Computed values

Crystal & Space group & Case & Functional & Result & expt. \\
\hline
α-CsCl & Pm-3m & -0.5% biaxial strain in the (111) plane & GGA-PBEsol & a 4.055 Å; mass density 4.193 g cm⁻³; ⟨d_NN⟩ 3.505 Å; minimum first-shell distance around Cl 3.505 Å; d_max from Cl to its first coordination shell 3.533 Å; lattice strain perpendicular to the (111) planes 0.419 % & unstrained CsCl (CsCl structure, Pm-3m): density = 3.988 g/cm³ (298 K, X-ray density, X-ray diffraction); unstrained CsCl (CsCl type, Pm-3m): a = 4.11 Å \\
GeSi₃C₃Sn & #6 & +0.75% axial strain in the [001] direction & r²SCAN & a 5.918 Å; lattice parameter b 3.360 Å; length of lattice vector c 11.33 Å; mass density 4.594 g cm⁻³; ⟨d_NN⟩ 1.985 Å; minimum first-shell distance around Si 1.864 Å & - \\
Er9Fe10Ge10 & Immm & - & GGA-PBE & a 5.382 Å; lattice parameter b 13.27 Å; length of lattice vector c 14.01 Å & - \\
L11 NiCu & R-3m & at 4.5 GPa & GGA-PBEsol & a 2.455 Å; length of lattice vector c 12.11 Å; mass density 9.639 g cm⁻³; ⟨d_NN⟩ 2.455 Å; minimum first-shell distance around Cu 2.455 Å; d_max from Cu to its first coordination shell 2.466 Å & - \\
ordered WGe₀.₅Si₁.₅ & #8 & -1.2% biaxial strain parallel to (001) & GGA-PBE & a 8.509 Å; lattice parameter b 3.220 Å; length of lattice vector c 6.549 Å; mass density 10.46 g cm⁻³; ⟨d_NN⟩ 2.608 Å; minimum first-shell distance around Ge 2.620 Å & - \\
ordered Ga₀.₅Al₀.₅N & #166 & under an applied pressure of 12 GPa & GGA-PBEsol & a 2.882 Å; length of lattice vector c 14.12 Å; mass density 6.119 g cm⁻³; ⟨d_NN⟩ 2.024 Å; mean bond length between the Ga site and its 6 nearest neighbours 2.067 Å & - \\
famatinite Cu₃SbS₄ & - & -0.75% biaxial strain parallel to (001) & r²SCAN & a 5.331 Å; length of lattice vector c 10.84 Å; mass density 4.749 g cm⁻³; ⟨d_NN⟩ 2.303 Å; minimum first-shell distance around S 2.283 Å; d_max from S to its first coordination shell 2.434 Å & unstrained Cu3SbS4 (famatinite, I-42m): a = 5.38, c = 10.76 Å, density = 4.52 g/cm³ (given as specific gravity) \\
intermetallic MnFe₄Co₃ & #35 & +1.5% biaxial strain parallel to (001) & GGA-PBE & a 2.853 Å; lattice parameter b 4.095 Å; length of lattice vector c 15.91 Å; mass density 8.130 g cm⁻³; ⟨d_NN⟩ 2.442 Å; minimum first-shell distance around Fe 2.439 Å & - \\
ordered In₀.₅Al₀.₅N & #156 & - & GGA-PBE & a 3.337 Å; length of lattice vector c 5.507 Å; mass density 5.310 g cm⁻³; ⟨d_NN⟩ 1.969 Å; minimum first-shell distance around N 1.879 Å; d_max from N to its first coordination shell 2.205 Å & - \\
SnSi2Ge3 & Imm2 & -2.4% biaxial strain in the (001) plane & GGA-PBE & a 3.997 Å; lattice parameter b 11.99 Å; length of lattice vector c 5.913 Å; mass density 4.603 g cm⁻³; ⟨d_NN⟩ 2.440 Å; minimum first-shell distance around Sn 2.609 Å & - \\
α-PbF2 & Pnma & -0.5% biaxial strain in the (010) plane & GGA-PBEsol & a 6.376 Å; lattice parameter b 3.881 Å; length of lattice vector c 7.625 Å; mass density 8.633 g cm⁻³; ⟨d_NN⟩ 2.425 Å; minimum first-shell distance around Pb 2.412 Å & PbF2 (cotunnite (alpha), Pnma): a = 6.447, b = 3.902, c = 7.651 Å (powder, 300 K, Pnma setting, x-ray diffraction, on the paper's own axes); unstrained PbF2 (orthorhombic, Pnma): density = 8240 kg/m³ (298 K) \\
Hf₂ZrCN₂ & #44 & +1% biaxial strain parallel to (001) & DFT-LDA & a 3.234 Å; lattice parameter b 4.565 Å; length of lattice vector c 9.560 Å; mass density 11.49 g cm⁻³; ⟨d_NN⟩ 2.249 Å; minimum first-shell distance around Zr 2.280 Å & - \\
cubic HfO2 & Fm-3m & at 3 GPa & r²SCAN & a 5.016 Å; mass density 11.08 g cm⁻³; ⟨d_NN⟩ 2.172 Å; minimum first-shell distance around O 2.172 Å; d_max from O to its first coordination shell 2.172 Å; dilatation ΔV/V -1.050 % & HfO2 (fluorite, Fm-3m) at ambient pressure: a = 5.12 Å, density = 10.3 g/cm³ (high-temperature phase) \\
B2NP & Cmm2 & at 6 GPa & PBE+D3(BJ) & a 2.801 Å; lattice parameter b 6.241 Å; length of lattice vector c 4.990 Å; mass density 2.536 g cm⁻³; ⟨d_NN⟩ 1.548 Å; minimum first-shell distance around P 1.764 Å & - \\
ordered MoS₁.₅Se₀.₅ & - & isolated sheet & GGA-PBE & a 3.216 Å; lattice parameter b 5.565 Å; ⟨d_NN⟩ 2.431 Å; thickness excluding van der Waals radii 3.283 Å; minimum first-shell distance around S 2.405 Å; d_max from S to its first coordination shell 2.420 Å & - \\
Fe3Co3Ga2C & P4mm & -0.5% biaxial strain in the (001) plane & GGA-PBE & a 3.752 Å; length of lattice vector c 7.192 Å; mass density 8.130 g cm⁻³; ⟨d_NN⟩ 2.183 Å; minimum first-shell distance around Co 1.876 Å; d_max from Co to its first coordination shell 1.887 Å & - \\